crystal & symmetry & system & method & remark & enthalpy of formation [eV per atom] & experimental value \\
\hline
CaLa2Se4 & I-42d & - & DFT (PBEsol) & - & -2.05 & - \\
Sn2GeSi & P-4m2 & - & PET-MAD-S 1.6 (machine-learned potential) & - & 0.09 & - \\
Hf₂TiSiO₈ & I4̄m2, No. 119 & - & LAK & - & -3.55 & - \\
MgZn5Te6 & Pmm2 & - & DFT (PBE) & doubtful: the cell isn't fully relaxed & -0.63 & - \\
ferroelectric LiNbO₃ & R3c, No. 161 & input structure in space group R3c & DFT (PBE) & - & -2.57 & formation enthalpy = -1342 kJ/mol (rhombohedral, powder, 298 K, oxide melt solution calorimetry with thermochemical cycle) \\
iron tin sulfide FeSnS₃ & R3m, No. 160 & - & rev-vdW-DF2 & not the ground state & -0.41 & - \\
vanadium molybdenum nitride VMoN₂ & P6̄m2, No. 187 & - & MACE-MPA-0 (machine-learned potential) & - & -0.64 & - \\
Hf₅NbC₃N₃ & P3m1, No. 156 & - & MACE-MPA-0 (machine-learned potential) & - & -1.37 & - \\
AlB3N4 & Imm2 & - & DFT-LDA & doubtful: it includes the strain energy of another functional's geometry & -1.35 & - \\
tantalum vanadium oxide TaVO₅ & Pmn2₁, No. 31 & - & DFT (PBEsol) & doubtful & -2.59 & - \\
Al₂NP & P3̄m1, No. 164 & - & DFT-LDA & - & -0.49 & - \\
hafnium cobalt platinum boride Hf₂Co₃Pt₃B₂ & P4mm, No. 99 & - & MACE-MPA-0 (machine-learned potential) & - & -0.53 & - \\
hafnium gold germanide HfAuGe & I4/mmm, No. 139 & - & DFT (PBEsol) & - & -0.50 & - \\
Na2Hf3Cl8 & R3m & - & WC & doubtful: it includes the strain energy of another functional's geometry & -1.56 & - \\
Bi₂O₂Se & I4/mmm, No. 139 & - & DFT (PBEsol) & - & -1.03 & formation enthalpy = -438 kJ/mol (give or take 0.035, at 298 K, from decomposition pressures) \\
51R-SiC & - & - & DFT (PBEsol) & - & -0.27 & SiC (phase not stated): formation enthalpy = -65.3 kJ/mol (298 K, marked uncertain) \\